Calculated properties

[r²SCAN] Ba₄CaMg₅ in P4/mmm: ρλ along the worst axis = 25.6 ×10⁻¹⁶ Ω m²
[HSE06] Tl₃Sc(BO₃)₂ in P3̄m1: computed energy gap = 3.36 eV
[HSE06] CaHg₃F₈ in Pm3̄m: computed Eg^dir = 3.71 eV, bandgap calculated with spin–orbit coupling (SOC) = 3.38 eV, computed minimum direct band gap with spin-orbit coupling = 3.38 eV
[r²SCAN] V₆PdAl in Pm3̄: minimum V–V interatomic distance = 2.40 Å, shortest V–Al bond length = 2.68 Å, shortest V–Pd bond length = 2.68 Å
[r2SCAN+U] RbTl2WF6 in C2/m: m*_DOS (electrons) = 0.38 m0, conduction band effective density of states Nc at 300 K = 6e+18 cm⁻³, energy separation to the next conduction band of the same spin = 1.54 eV, separation between the spin-up and spin-down conduction band minima = 0.07 eV, effective mass (holes) = 20 m0, mdh* = 11 m0
[r2SCAN+rVV10] TlBaScCl6 in P-31c: computed energy gap = 3.61 eV
[r²SCAN] Ti₂VCo₃ in P3̄m1: electron occupation of the 3d subshell per titanium atom = 2.9, barycentre of the filled part of the Ti 3d band referenced to the Fermi energy = -2.31 eV, electron occupation of the 3d subshell per vanadium atom = 4.0, barycentre of the filled part of the V 3d band referenced to the Fermi energy = -1.70 eV, electron occupation of the 3d subshell per cobalt atom = 7.8, barycentre of the filled part of the Co 3d band referenced to the Fermi energy = -2.46 eV
[r²SCAN] Cs₂AgMgF₆ in P4/mmm: largest sphere-integrated spin magnetic moment = 0.30 μB
[r²SCAN] BaNiZn₂ in Cmcm: Ni NQCC (absolute value) = 15.3 MHz, highest-frequency Ni NQR line = 7.72 MHz, electric field gradient Vzz at Zn = 6.43 ×10²¹ V/m², Zn quadrupolar asymmetry parameter ηQ = 0.17, Zn NQCC (absolute value) = 19.0 MHz, highest-frequency Zn NQR line = 5.65 MHz
[r2SCAN+U] BaTm2NiO5 in Pnma: maximum atomic-sphere spin moment excluding 4f moments = 1.61 μB, energy difference E_non-AM − EAM between the most stable non-altermagnetic and altermagnetic orders = -0.8 meV per magnetic atom
[r2SCAN+rVV10] MgCdSe₂ in P3m1: average partial charge on magnesium by Bader partitioning = 1.65 e, average partial charge on cadmium by Bader partitioning = 0.82 e, average partial charge on selenium by Bader partitioning = -1.23 e
[r²SCAN] Nd2Hf2O5S2 in I4/mmm: average partial charge on neodymium by Bader partitioning = 2.09 e, average partial charge on hafnium by Bader partitioning = 2.68 e, average partial charge on oxygen by Bader partitioning = -1.38 e, average partial charge on sulfur by Bader partitioning = -1.33 e
[r²SCAN] La₂RhSn₆ in Amm2: ε′(633 nm) = 2.1, imaginary dielectric function ε2(633 nm) = 19
[r²SCAN] MoIr₂Si₃ in Pmc2₁: V/N = 14.5 Å3/atom
[r²SCAN] Zr₂Ti₃Ga₄ in P2₁/c: mean Bader atomic volume of zirconium = 16.3 Å³, mean Bader atomic volume of titanium = 12.0 Å³, mean Bader atomic volume of gallium = 22.5 Å³
[r²SCAN] NbAl₂ in Cmmm: bare conduction-electron plasma energy Ep = 4.21 eV, lowest unscreened intraband plasma energy over electric-field directions = 4.14 eV, lowest plasmon frequency = 17.80 eV, solar absorptivity of the opaque material = 46 %, luminous transmittance T_lum for a 10 nm thin film = 29 %, hyperbolic spectral bandwidth Δ(ħω) = 0.00 eV
[r2SCAN+rVV10] TaNbW₂S₈ in Pmm2: shortest W–S bond length = 2.41 Å, shortest Ta–S bond length = 2.44 Å, shortest Nb–S bond length = 2.45 Å
[r²SCAN] Ba₂Pt in Fm3̄m: wavelength of the reflectance dip = 500 nm, reflectance at the dip minimum = 7 %
[r2SCAN+rVV10 shifted to the HSE06 gap] Bi₃SbS₆ in P2₁/m: long-wavelength refractive index = 3.41, clamped-ion dielectric permittivity ε(∞) = 11.6, refractive index n (λ = 589 nm) = 4.24, birefringence in the long-wavelength limit = 0.312, birefringence at 589 nm = 0.920, energy at which direct absorption first reaches 1 per micrometre = 1.74 eV
[r2SCAN+U+rVV10] CoMn2Br6 in C2/m: electron occupation of the 3d subshell per cobalt atom = 7.3, cobalt 3d band centre (filled states only, valence band top at zero) = -3.77 eV, electron occupation of the 3d subshell per manganese atom = 5.2, manganese 3d band centre (filled states only, valence band top at zero) = -3.25 eV, electron occupation of the 4p subshell per bromine atom = 5.6, bromine 4p band centre (filled states only, valence band top at zero) = -2.14 eV
[r²SCAN] La₂Zn₅Pb in Cmcm: bare conduction-electron plasma energy Ep = 2.75 eV, lowest unscreened intraband plasma energy over electric-field directions = 1.86 eV, lowest plasmon frequency = 12.13 eV, solar absorptivity of the opaque material = 42 %, luminous transmittance T_lum for a 10 nm thin film = 20 %, hyperbolic spectral bandwidth Δ(ħω) = 0.00 eV
[r2SCAN+rVV10] C₆H₁₅SSb in P31c: V/N = 9.7 Å3/atom [observed: volume 10.18 Å³/atom (150 K, diffraction)]
[r²SCAN] MgPdCuIn in F4̄3m: interband contribution to ε2 at 3 eV = 14, interband contribution to ε2 at 5 eV = 4.9
[r²SCAN] La₄ZnGe₃ in Pmm2: mean Bader atomic volume of lanthanum = 26.4 Å³, mean Bader atomic volume of zinc = 25.3 Å³, mean Bader atomic volume of germanium = 29.2 Å³